Within DFT-r2SCAN, Zr_Sc in ScCuGa2 (space group P4/mmm) (substitution level 1/8) is found to have an a-axis length of 3.998 angstrom, a lattice parameter c of 3.976 angstrom, a mean dopant–neighbour distance over the 12 closest atoms of 2.834 angstrom and a relative variation of the volume per atom of 0.061 %.

Within TM, a SrMgSn(001) slab (space group Pnma) (t_film = 13.1 Å) is found to have an electron affinity (EA) of 2.28 eV.

The (110) surface of CoPtSi (space group F-43m) (7.7 Å film) was studied in PBEsol+DMFT, where its maximum long-time d-shell magnetic moment in the paramagnetic phase equals 0.977 μ_B, its largest unscreened (instantaneous) d-shell local moment equals 1.554 μ_B and its mass enhancement factor equals 3.199.

a V3C(010) slab (space group Pnma) (t_film = 6.5 Å) was studied in SevenNet-l3i5 (machine-learned potential), where its surface energy γ equals 2.99 J/m2.

Within vdW-DF-C09, Co2Cu3NiAl6 (space group Pm) is found to have a density of electronic states g(E) within roughly 0.4 eV on either side of the Fermi level of 0.379 states/eV per atom.

Neutral V_As in Ba2As (space group Fm-3m) (As-rich environment, 24 atoms per supercell) was studied in DFT-HSE06 (remark: doubtful: it includes the strain energy of another functional's geometry), where its formation energy E_f equals 3.93 eV.

Within MACE-MPA-0 (machine-learned potential), Ag7PdAl (space group Imm2) is found to have a polycrystalline transverse sound velocity of 1.688 km s⁻¹ and a ΘD (elastic) of 218.6 K.

Within DFT-PBEsol, Ba5Sb4 (space group P21/c) is found to have a theoretical largest spacing between adjacent energy levels near the Fermi level of 0.204 eV and a theoretical gap between the highest occupied and lowest unoccupied levels of 0.204 eV.

Te_As (site 3 of 4) in Ga6PAs4Sb (space group Pmm2) (substitution level 1/8) was studied in MS0 (remark: doubtful), where its substitution energy equals 1.07 eV.

Measurements on undoped LaNbO4 (monoclinic fergusonite, C2/c) find a band gap of 4.35 eV (powder, UV-vis diffuse reflectance). Se_O (site 2 of 2) in monoclinic LaNbO4 (substitution level 1/16) was studied in PBE0, where its theoretical largest spacing between adjacent energy levels near the Fermi level equals 4.191 eV and its theoretical gap between the highest occupied and lowest unoccupied levels equals 4.191 eV.

Au8Ag (space group I4/mmm) was studied in DFT-HSE06, where its theoretical Eg equals 0.00 eV.

As substituting for Te (next to 2 Ba and 2 La) in BaLa2Te4 (space group Cmcm) (1 in 16) was studied in DFT-HSE06, where its a-axis length equals 4.632 angstrom, its length of lattice vector b equals 15.22 angstrom, its lattice parameter c equals 15.66 angstrom, its mean dopant–neighbour distance over the 4 closest atoms equals 3.189 angstrom and its relative variation of the volume per atom equals -0.791 %.

B3N2P (space group I-4m2) was studied in DFT-r2SCAN, where its a-axis length equals 2.784 angstrom, its lattice parameter c equals 11.87 angstrom, its density ρ equals 3.301 g cm⁻³, its average distance from each atom to its closest neighbor equals 1.675 angstrom and its separation of the closest pair of atoms equals 1.635 angstrom.

In2Sb4Se4Te5 (space group Cm) was studied in rVV10, where its density of electronic states g(E) within roughly 0.4 eV on either side of the Fermi level equals 0.231 states/eV per atom.

Experimentally, Sr3Rh8B6 (Fmmm) has a = 5.572, b = 9.921, c = 17.118 Å (diffraction, on the paper's own axes). Sr3Rh8B6 (space group Fmmm) was studied in DFT-r2SCAN, where its a-axis length equals 5.577 angstrom, its length of lattice vector b equals 9.967 angstrom and its lattice parameter c equals 17.09 angstrom.

a Ba3Cu2O6(101) slab (space group I4/mmm) (t_film = 3.8 Å) was studied in DFT-r2SCAN, where its work function Φ equals 4.22 eV.